DFT results

trigonal ZnCdMgS3 in P3m1, bromine-for-sulfur substitution (next to 3 Cd and 3 Zn), on 1 of 12 sublattice sites by PET-OMat-S+D3(BJ) (machine-learned potential) → substitution energy E_sub 0.2 eV
monoclinic Ge3Si3N8 in Pm, neutral silicon vacancy (site 3 of 3), 28-site supercell by GGA-PBEsol (remark: doubtful: differences from other cells or methods may come from unequal k-meshes, smearings or other settings) → largest single-site spin moment (m_max) 0.330 μB
monoclinic CdMgCl4 in C2/m by PBE+D3(BJ) → bulk modulus B 22 GPa
monoclinic Sb2SeTe2 in C2/m by GGA-PBEsol → ΔHf -0.2 eV per atom
cubic Cd8Au5 in I-43m, neutral cadmium vacancy (11-fold site), 26-site supercell by PBE+D3(BJ) (remark: doubtful) → mean density of states in a window of roughly ±0.4 eV centred on EF 0.301 states/eV per atom
monoclinic HfSiO4 in P2_1/c by GGA-PBEsol → computed lowest direct band-gap energy E_dir 3.076 eV
trigonal W2Nb2S5Se3 in P3m1, neutral selenium vacancy (site 1 of 3), pure-element reservoirs, 36-atom supercell by PBE+D3(BJ) → E_form 2.4 eV
trigonal Mo3W2NbC6 in P3m1 by PET-MAD-S 1.6 (machine-learned potential) → bulk modulus B 294 GPa
Ti4Mo4C5 in Cm, Hf substituting for Ti (site 2 of 3), 1 in 8 by GGA-PBE → mean density of states in a window of roughly ±0.4 eV centred on EF 0.520 states/eV per atom
CrB-type CaSi, germanium-for-silicon substitution, on 1 of 16 sublattice sites by r²SCAN (remark: doubtful: it includes the strain energy of another functional's geometry) → substitution energy E_sub -0.3 eV
trigonal In3PAs2(11-20) surface in P3m1, film 4.3 angstroms in thickness by GGA-PBEsol → computed bandgap energy 1.6 eV [measured: bulk In3PAs2 (alloy, F-43m): band gap 0.7 eV (0 K, transmission edge and photoluminescence)]
rhombohedral Al2Ga3P2As3 in R3m by GGA-PBE → ΔHf -0.4 eV per atom
monoclinic Pt2GeSi(010) surface in P2_1/m, film 7.3 angstroms in thickness by GGA-PBEsol → mean density of states in a window of roughly ±0.2 eV centred on EF 0.385 states/eV per atom
orthorhombic In5N4As(100) surface in Imm2, film 5.5 angstroms in thickness by GGA-PBE → surface formation energy 0.9 J m⁻²
orthorhombic MoNb(100) surface in Cmmm, film 8.0 angstroms in thickness by GGA-PBEsol → surface formation energy 3.3 J m⁻²
tetragonal TiScN2 in P4/mmm, aluminum-for-scandium substitution, on 1 of 8 sublattice sites by r²SCAN → lattice parameter a 3.071 Å, cell parameter along the c axis 4.336 Å, average distance from the dopant site to its 6 nearest neighbors 2.080 Å, atomic volume change ΔΩ/Ω0 -1.793 %
GaInNAs, slab cut parallel to the (11-20) plane, slab thickness of about 7 Å, indexed in the ordered cell, As atoms nearest the surface replaced with P by HSEsol → electron affinity χ 4.6 eV
monoclinic NbHfN2(010) surface in C2/m, film 7.7 angstroms in thickness by GGA-PBE → work function Φ 4.0 eV
trigonal WVSi2C4 in P3m1, neutral silicon vacancy (site 2 of 2), 32-site supercell by GGA-PBE → mean density of states in a window of roughly ±0.4 eV centred on EF 0.331 states/eV per atom
hexagonal LiHg3(0001) surface in P6_3/mmc, film 12.0 angstroms in thickness by GGA-PBE (remark: doubtful) → mean density of states in a window of roughly ±0.2 eV centred on EF 0.426 states/eV per atom
monoclinic MoWSe4 in C2/m, free-standing 2D crystal, 1 monolayer by LDA → computed bandgap energy 1.6 eV [measured: Mo0.5W0.5Se2 (monolayer, P63/mmc): optical gap 1.57 eV (monolayer, 300 K, photoluminescence)]
TiGa3, (100) film, about 8 Å thick, with Al for the outermost Ga by LDA → mean density of states in a window of roughly ±0.2 eV centred on EF 0.750 states/eV per atom
monoclinic Sn3Si2 in Cm, neutral tin vacancy (site 3 of 6), Si-rich environment, 30 atoms per supercell by PET-OMat-S (machine-learned potential) → E_form 1.7 eV
NiPd, slab cut parallel to the (110) plane, parent-cubic {100} orientation, thickness of about 9 Å, with replacement of the outermost palladium by platinum by WC → magnetic moment 0.5 μB per atom